DFT results

## Mn$_2$Ge [P6$_3$/mmc]
WC results
net magnetization: 1.76 μ_B/atom

## Sn$_4$CdSTe$_4$ [R3m], fixed Pb$_4$CdSTe$_4$ cell
PBEsol results
mean NN distance: 3.085 Å
average of the 6 shortest interatomic distances from the Sn site: 3.137 Å

## CsMg$_4$Bi$_3$ [P4/mmm]
vdW-DF3-opt1 results
mean atomic volume: 32.8 Å³ per atom

## Cd3TiRh4 [P4/mmm]
PBEsol results
compression modulus: 177 GPa

## NiIn$_2$ [Fm$\bar{3}$m], ε$_{biax}$ = +2% in the (001) plane
PBEsol results
average DOS within approximately ±0.2 eV of the Fermi level: 0.452 states/eV per atom
average band velocity magnitude at E$_F$: 9.475 10⁵ m/s
strain energy per atom: 7.936 meV atom⁻¹
direction-averaged in-plane stress σ$_{ip}$ (positive for tension): 3.131 GPa

## Hf7ZrO4 [Cm]
PBEsol results
compression modulus: 181 GPa

## Ag$_7$Si [Fm$\bar{3}$m]
HSE06 results
average DOS within approximately ±0.2 eV of the Fermi level: 0.255 states/eV per atom

## MgCrO$_4$ [Cmcm]
PBEsol results
mean atomic volume: 12.1 Å³ per atom
expt.: volume 11.78 Å³/atom (diffraction)

## Mg$_3$Sc$_6$Hf$_2$Ti [Cmmm]
PET-MAD-S 1.6 (machine-learned potential) results
mean atomic volume: 23.2 Å³ per atom

## CoAl$_2$ [Fm$\bar{3}$m]
SCAN+rVV10 results
E$_{form}$: -0.27 eV/atom

## ZrPdGe$_2$ [P4/nmm]
HSE06 results
remark: without LO-TO splitting
maximum zone-center phonon frequency (no LO-TO splitting): 235 cm-1

## H$_2$InBr$_5$ [P1], fixed H$_2$GaBr$_5$ cell
MGGAC results
calculated E$_g$ (direct): 3.901 eV

## Na$_3$TiF$_7$ [R3m]
GW (G₀W₀@r2SCAN) results
calculated VBM–CBM gap: 8.35 eV

## TaMoC$_2$ [P$\bar{6}$]
HSE06 results
remark: doubtful: it includes the strain energy of another functional's geometry
E$_{form}$: -0.01 eV/atom

## Cd$_4$S$_2$SeTe [R3m]
PBEsol results
remark: without LO-TO splitting
maximum zone-center phonon frequency (no LO-TO splitting): 285 cm-1

## Zn$_3$Sb$_6$Se$_2$S [Cm]
vdW-DF3-opt2 results
remark: doubtful: it includes the strain energy of another functional's geometry
energy of mixing ΔE$_{mix}$ (reference states: ZnSb$_2$Se and ZnSb$_2$S, both in space group R3m): -1.117 meV atom⁻¹

## K2SICl3Br2 [Fmm2]
PBEsol results
CBM effective mass: 0.38 mₑ

## Y$_3$As$_2$Bi [P$\bar{3}$m1]
r2SCAN results
E$_{form}$: -1.58 eV/atom

## Sr$_2$CdAu [Amm2]
r2SCAN+SOC results
calculated VBM–CBM gap: 0.00 eV

## Zr2SSeTe2 [#156], +1.6% uniaxial strain along [11-20]
rVV10 results
average DOS within approximately ±0.2 eV of the Fermi level: 0.498 states/eV per atom
strain energy per atom: 1.262 meV atom⁻¹
longitudinal stress in uniaxial tension (+) or compression (−): 0.909 GPa

## MgLa2TiO6 [C2/m]
r2SCAN+D3(BJ)-ATM results
mean atomic volume: 12.1 Å³ per atom
expt.: MgLa2TiO6 (P21/c): volume 12.10 Å³/atom (diffraction)

## In$_3$Ga$_2$As$_4$Sb [R3m], ε$_{biax}$ = +2% in the (0001) plane
HSE06 results
calculated VBM–CBM gap: 0.00 eV

## Zn$_4$SSe$_2$Te [I$\bar{4}$2m]
BEEF-vdW results
compression modulus: 53 GPa

## ZnCdP4 [Pc]
SevenNet-0 (machine-learned potential) results
polycrystalline transverse sound velocity: 1.929 km/s
Debye temperature (elastic): 230.9 K